crystal	space group	case	functional	remark	result	experiment
BiInMn2O6	R3	Co substituting for Mn (site 1 of 2), 1 in 8	r2SCAN+rVV10	doubtful: the run may have ended in a false, metastable or unconverged electronic or spin state	total magnetization of the cell 28 Bohr magnetons	-
HfTa3V8	P3m1	-	LDA	-	N(E) within ~0.4 eV of EF 1.219 states/eV per atom	-
Ti3VCN3	R3m	-	PBEsol+DMFT	-	max. long-lived d moment (PM state) 0.302 Bohr magnetons; largest equal-time local magnetic moment of any d shell 1.821 Bohr magnetons; mass enhancement m*/m 1.264	-
Sn4Sb3AsS2Te8	Cm	-	rev-vdW-DF2	-	mean atomic volume 30.1 Å3/atom	-
Cu3AsS4	P-43m	In at the As position (InAs), 1 in every 4 substituted	r2SCAN	-	N(E) within ~0.4 eV of EF 0.413 states/eV per atom	-
CsYZnTe3	Cmcm	Bi substituting for Y, 1 in 6	HSE06	doubtful: it includes the strain energy of another functional's geometry	substitution energy 3.87 eV	-
rock-salt CrN	-	-	r2SCAN	not the ground state; doubtful	mean atomic volume 9.2 Å3/atom	volume = 8.92 Å³/atom (diffraction)
Cu3In2	P-3m1	-	LDA	doubtful: it includes the strain energy of another functional's geometry	heat of formation 0.01 eV atom⁻¹	-
δ-Pd2Al3	-	Lu at the Pd position (LuPd), 1 in every 12 substituted	HSE06	-	substitution energy 3.65 eV	-
Be2SiCN4	I-4	-	TPSS	doubtful: it includes the strain energy of another functional's geometry	formation energy referenced to the I-42d phases of BeCN2 and BeSiN2 69.98 meV/atom	-
Zr6In2N(111) surface	Fm-3m	10.3 Å thick film	HSE06	-	N(E) within ~0.2 eV of EF 1.000 states/eV per atom	-
NbNiAs(100) surface	Pnma	9.4 Å thick film	TM	-	N(E) within ~0.2 eV of EF 0.680 states/eV per atom	-
EuTaO4	C2/c	Cl at the O position (ClO) (3-fold site), 1 in every 16 substituted	PBEsol	-	substitution energy 1.42 eV	-
MgHfNiZn	F-43m	-	r2SCAN	-	N(E) within ~0.4 eV of EF 0.490 states/eV per atom	-
ZnSiO3(11-20) surface	R3m	11.0 Å thick film	PBEsol+D3(BJ)	-	theoretical smallest direct gap 3.014 eV	-
Hf5Te4(110) surface	I4/m	15.0 Å thick film	HSE06	-	N(E) within ~0.2 eV of EF 0.410 states/eV per atom	-